Computed values

Task: estimate the PET-MAD-S 1.6+D3(BJ) (machine-learned potential) result for AlGa3TlSb5 (#160).
Answer: elastic stiffness coefficient c44 21.01 GPa, νH 0.284, vL (polycrystal) 3.724 km s⁻¹, S-wave velocity of the polycrystalline material 2.046 km s⁻¹ and θD^el 218.2 K

Task: estimate the CHGNet 0.3.0 (machine-learned potential) result for MnFePtCo (P4mm).
Answer: cell volume per atom 13.1 Å³ per atom

Task: estimate the DFT (PBE) result for SnPb4S5 (#139) (at 8 GPa).
Answer: ΔV/V -11.39 %

Q: What does PET-OMat-S (machine-learned potential) give for Ta3VO10 (Pm) (-3% uniaxial strain along [010], other dimensions held) (remark: doubtful: the cells may differ in a second way, such as a distortion that only some of them made, so their differences needn't come from the stated change)?
A: The total energy per atom referenced to zero strain is 12.86 meV atom⁻¹ and the uniaxial stress (tension positive) is -10.24 GPa.

Task: estimate the DFT (r2SCAN) result for Pb6C5Ge (#157).
Answer: density ρ 9.292 g/cm3, nearest-neighbor distance averaged over all atoms 2.335 Å, a-axis length 6.693 Å, lattice constant c 6.338 Å and mean first-shell distance ⟨R⟩ for the Pb site 2.324 Å

Q: What does rVV10 give for Ge2VSbTe5 (#156)?
A: The a-axis length is 4.229 Å, the lattice constant c is 16.97 Å, the density ρ is 6.038 g/cm3 and the nearest-neighbor distance averaged over all atoms is 2.908 Å.

Q: What does DFT (LDA) give for ReTiS2Se2 (#156) (on the lattice of SnReS2Se2)?
A: The total magnetic moment per atom is 0.00 μB/atom.

Q: What does PET-OMAD-S (machine-learned potential) give for Pt4SiGe3 (#6) (+3% biaxial strain in the (100) plane, other dimensions held)?
A: The total energy per atom referenced to zero strain is 27.54 meV atom⁻¹ and the average in-plane stress (tensile positive) is 8.553 GPa.

Task: estimate the HSEsol result for SnGeS2 (#166) (remark: doubtful: the step to a band edge, which was taken from another method's bands, may not hold here).
Answer: computed band gap 0.00 eV

Task: estimate the DFT (LDA) result for CaMgPt3O8 (R3m).
Answer: average electron effective mass 0.98 m_0

Task: estimate the PET-OMat-S (machine-learned potential) result for La2BiAlO6 (P4/mmm).
Answer: cell volume per atom 14.5 Å³ per atom

In the lab, unstrained SnSe2 (CdI2 type (C6), P-3m1) shows a band gap of 1.0 eV (indirect).
Task: estimate the DFT (LDA) result for CdI2-type tin(IV) selenide (+1.5% uniaxial strain along [1-100]) (remark: doubtful: the gap is so narrow that the bands may be crossed or inverted).
Answer: computed band gap 0.11 eV

Task: estimate the DFT (PBE) result for AuFeSi2 (#31).
Answer: cell volume per atom 14.4 Å³ per atom

Task: estimate the CHGNet 0.3.0 (machine-learned potential) result for CuCoBa2O6 (#164) (-3% uniaxial strain along [0001]).
Answer: cell volume per atom 13.8 Å³ per atom

Task: estimate the DFT (r2SCAN) result for Al2TaScAs2 (#22).
Answer: DOS near EF (about ±0.2 eV) 0.405 states/eV per atom

Q: What does PW91 give for InAl2Sb2As (P3m1)?
A: The formation energy from the elements is -0.22 eV atom⁻¹.

Task: estimate the DFT (PBEsol) result for Pb2CGe (#8) (-1% biaxial strain in the (100) plane) (remark: doubtful).
Answer: DOS near EF (about ±0.4 eV) 0.333 states/eV per atom and total energy per atom referenced to zero strain 1.227 meV atom⁻¹

Q: What does TPSS give for ScGaAl2O6 (R3)?
A: The computed band gap is 4.54 eV.

Task: estimate the AM05 result for NbPbO3 (#221) (on the lattice of PbTiO3).
Answer: DOS near EF (about ±0.2 eV) 0.355 states/eV per atom

Q: What does HSE06@PBE give for GeSiO4 (#65) (-1% uniaxial strain along [100])?
A: The computed band gap is 4.68 eV.

Task: estimate the DFT (PBE) result for CoIn2 (I4/mmm).
Answer: total magnetic moment per atom 0.25 μB/atom

Q: What does rev-vdW-DF2 give for TlSbPF (R3m) (-0.75% uniaxial strain along [1-100])?
A: The cell volume per atom is 23.8 Å³ per atom.

Q: What does DFT (PBEsol) give for ZrHfSe4 (#166)?
A: The formation energy from the elements is -1.07 eV atom⁻¹.

Task: estimate the PW91 result for VTiO4 (#119) (+3.6% biaxial strain in the (001) plane, other dimensions held).
Answer: computed band gap 0.00 eV

Q: What does hybrid DFT (HSE06) give for a 2D sheet of CoBrCl?
A: The highest spin magnetic moment among all atomic sites is 2.643 μ_B.

Task: estimate the MACE-MPA-0 (machine-learned potential) result for silicon dioxide (#40) (-2% biaxial strain in the (100) plane).
Answer: total energy per atom referenced to zero strain 2.460 meV atom⁻¹ and average in-plane stress (tensile positive) -1.287 GPa

Task: estimate the DFT (PBEsol) result for Sn4PbS5 (#139) (+0.8% biaxial strain in the (001) plane).
Answer: cell volume per atom 24.4 Å³ per atom

Task: estimate the DFT (PBE) result for NbTi5 (#25) (remark: doubtful: it includes the strain energy of another functional's geometry).
Answer: formation energy from the elements 0.04 eV atom⁻¹

Task: estimate the DFT (LDA) result for TaWS4 (P-6m2) (-0.5% biaxial strain in the (0001) plane).
Answer: DOS near EF (about ±0.2 eV) 0.388 states/eV per atom

Task: estimate the MS2 result for BiScLi2S4 (#12).
Answer: formation energy from the elements -1.37 eV atom⁻¹

Task: estimate the LDA+U result for Ti3ZrO8 (#21) (-1.5% biaxial strain in the (010) plane).
Answer: computed band gap 2.74 eV

As measured, Pt (Fm-3m) has a volume of 15.09 Å³/atom (diffraction).
Q: What does DFT (PBE) give for Pt (Fm-3m)?
A: The cell volume per atom is 15.6 Å³ per atom.